(NH4)4P4S8·2H2O (Pbam): theory against experiment

Volume. Measurements give 13.23 Å³/atom (diffraction). Calculations give 12.97 Å³/atom with r2SCAN+rVV10.